When Ga3AlP2As2 (Pm) is calculated with PBEsol (remark: doubtful), the ε$_{∞}$ (isotropic average) is 11.29.
When MgCd2Zn3S3Se3 (P31m) is calculated with PBE (remark: doubtful), the ε$_{∞}$ (isotropic average) is 6.273.
When KYO$_{2}$ (R$\bar{3}$m, no. 166) is calculated with PBEsol, the ε$_{∞}$ (isotropic average) is 3.625, the long-wavelength refractive index n$_{∞}$ averaged over polarisation directions is 1.904 and the optical anisotropy Δn (n$_{e}$ − n$_{o}$) is -0.151.
When CdZn$_{3}$Se$_{2}$Te$_{2}$ (Cmm2, no. 35) is calculated with PBE (remark: doubtful), the ε$_{∞}$ (isotropic average) is 8.542.
When Ga$_{6}$P$_{5}$N (P31m, no. 157) is calculated with PBE (remark: doubtful), the ε$_{∞}$ (isotropic average) is 10.29 and the long-wavelength refractive index n$_{∞}$ averaged over polarisation directions is 3.207.
When Al$_{3}$SbAs$_{2}$ (Cmc2$_{1}$, no. 36) is calculated with PBEsol, the ε$_{∞}$ (isotropic average) is 10.50.
We ran PBE on KNaTe (F-43m) and found that its ε$_{∞}$ (isotropic average) is 3.915, its long-wavelength refractive index n$_{∞}$ averaged over polarisation directions is 1.979 and its optical anisotropy Δn (n$_{e}$ − n$_{o}$) is 0.000.
We ran LDA on K$_{4}$BrCl$_{3}$ (Pm$\bar{3}$m, no. 221) and found that its ε$_{∞}$ (isotropic average) is 2.481, its long-wavelength refractive index n$_{∞}$ averaged over polarisation directions is 1.575 and its optical anisotropy Δn (n$_{e}$ − n$_{o}$) is 0.000.
When Ti$_{3}$GeO$_{8}$ (P2, no. 3) is calculated with PBEsol, the ε$_{∞}$ (isotropic average) is 6.806.
When Sc$_{2}$Ti$_{2}$O$_{7}$ (C2/m, no. 12) is calculated with LDA, the ε$_{∞}$ (isotropic average) is 4.719.
When LiBaF3 (Pm-3m) is measured, the refractive index is 1.5 (at 589 nm). When cubic perovskite lithium barium fluoride is calculated with PBE, the ε$_{∞}$ (isotropic average) is 2.588, the long-wavelength refractive index n$_{∞}$ averaged over polarisation directions is 1.609 and the optical anisotropy Δn (n$_{e}$ − n$_{o}$) is 0.000.
When vacancy-ordered double perovskite rubidium hexabromotellurate is calculated with PBE+D3(BJ), the ε$_{∞}$ (isotropic average) is 3.738, the long-wavelength refractive index n$_{∞}$ averaged over polarisation directions is 1.933 and the optical anisotropy Δn (n$_{e}$ − n$_{o}$) is 0.000.
When YScIn$_{2}$N$_{4}$ (Cm, no. 8) is calculated with PBE (remark: doubtful), the ε$_{∞}$ (isotropic average) is 9.935 and the long-wavelength refractive index n$_{∞}$ averaged over polarisation directions is 3.152.
When CdMg$_{3}$Te$_{4}$ (Pm, no. 6) is calculated with r2SCAN+D3(BJ), the ε$_{∞}$ (isotropic average) is 5.458 and the long-wavelength refractive index n$_{∞}$ averaged over polarisation directions is 2.336.
Measurements on LiTaO3 (R3c) find an electronic permittivity of 4.497 (single crystal, in the basal plane, 300 K, polarized infrared reflectivity), a refractive index of 2.18 and a size of the birefringence of 0.002 (at 632.8 nm). When ferroelectric LiTaO3 (R3c) is calculated with PBEsol, the ε$_{∞}$ (isotropic average) is 5.188, the long-wavelength refractive index n$_{∞}$ averaged over polarisation directions is 2.278 and the optical anisotropy Δn (n$_{e}$ − n$_{o}$) is 0.033.
We ran PBEsol on Sr$_{3}$CdF$_{8}$ (Pm$\bar{3}$m, no. 221) and found that its ε$_{∞}$ (isotropic average) is 2.410, its long-wavelength refractive index n$_{∞}$ averaged over polarisation directions is 1.553 and its optical anisotropy Δn (n$_{e}$ − n$_{o}$) is 0.000.
When In$_{3}$Ga$_{2}$P$_{5}$ (I$\bar{4}$m2, no. 119) is calculated with PBE (remark: doubtful), the ε$_{∞}$ (isotropic average) is 11.79 and the long-wavelength refractive index n$_{∞}$ averaged over polarisation directions is 3.433.
We ran PBE on Rb$_{2}$CaZnBr$_{6}$ (Fm$\bar{3}$m, no. 225) and found that its ε$_{∞}$ (isotropic average) is 3.345.
When thiogallate-type cadmium aluminum selenide is calculated with PBEsol, the ε$_{∞}$ (isotropic average) is 6.477, the long-wavelength refractive index n$_{∞}$ averaged over polarisation directions is 2.545 and the optical anisotropy Δn (n$_{e}$ − n$_{o}$) is -0.021.
When Cs$_{2}$NbSbO$_{6}$ (Fm$\bar{3}$m, no. 225) is calculated with PBEsol, the ε$_{∞}$ (isotropic average) is 5.925, the long-wavelength refractive index n$_{∞}$ averaged over polarisation directions is 2.434 and the optical anisotropy Δn (n$_{e}$ − n$_{o}$) is 0.000.
When Sc$_{2}$GeSiO$_{7}$ (Cm, no. 8) is calculated with PBEsol, the ε$_{∞}$ (isotropic average) is 3.735 and the long-wavelength refractive index n$_{∞}$ averaged over polarisation directions is 1.933.
We ran r²SCAN on BiOI (Pnma) and found that its ε$_{∞}$ (isotropic average) is 6.673 and its long-wavelength refractive index n$_{∞}$ averaged over polarisation directions is 2.583.
When LaYAl$_{2}$O$_{6}$ (R32, no. 155) is calculated with PBEsol, the ε$_{∞}$ (isotropic average) is 4.497, the long-wavelength refractive index n$_{∞}$ averaged over polarisation directions is 2.121 and the optical anisotropy Δn (n$_{e}$ − n$_{o}$) is -0.038.
Experimentally, Al2O3 (phase not stated) has an electronic permittivity of 3.1 and a size of the birefringence of 0.008. Experimentally, Al2O3 (sapphire, R-3c) has a refractive index of 1.77 (visible). When Al2O3 (R3m) is calculated with PBEsol, the ε$_{∞}$ (isotropic average) is 3.294, the long-wavelength refractive index n$_{∞}$ averaged over polarisation directions is 1.815 and the optical anisotropy Δn (n$_{e}$ − n$_{o}$) is -0.037.
We ran PBE on Y$_{2}$AsPO$_{8}$ (I$\bar{4}$m2, no. 119) and found that its ε$_{∞}$ (isotropic average) is 3.429, its long-wavelength refractive index n$_{∞}$ averaged over polarisation directions is 1.852 and its optical anisotropy Δn (n$_{e}$ − n$_{o}$) is 0.129.
When ZnCdC2O6 (R-3) is calculated with PBEsol, the ε$_{∞}$ (isotropic average) is 3.448, the long-wavelength refractive index n$_{∞}$ averaged over polarisation directions is 1.857 and the optical anisotropy Δn (n$_{e}$ − n$_{o}$) is -0.255.
When AgCl (Fm-3m) is measured, the electronic permittivity is 3.97 and the refractive index is 1.98 (approximate, over main infrared transmission range). We ran r2SCAN+D3(BJ) on zinc-blende silver chloride and found that its ε$_{∞}$ (isotropic average) is 3.565, its long-wavelength refractive index n$_{∞}$ averaged over polarisation directions is 1.888 and its optical anisotropy Δn (n$_{e}$ − n$_{o}$) is 0.000.
We ran LDA on LiCaH3 (Pm-3m) (remark: doubtful) and found that its ε$_{∞}$ (isotropic average) is 5.712 and its long-wavelength refractive index n$_{∞}$ averaged over polarisation directions is 2.390.
We ran r2SCAN+D3(BJ) on LuInTa2O8 (P2) and found that its ε$_{∞}$ (isotropic average) is 4.413 and its long-wavelength refractive index n$_{∞}$ averaged over polarisation directions is 2.101.
When K2Li2HfTiN4 (I-42m) is calculated with PBEsol, the ε$_{∞}$ (isotropic average) is 5.392, the long-wavelength refractive index n$_{∞}$ averaged over polarisation directions is 2.322 and the optical anisotropy Δn (n$_{e}$ − n$_{o}$) is -0.679.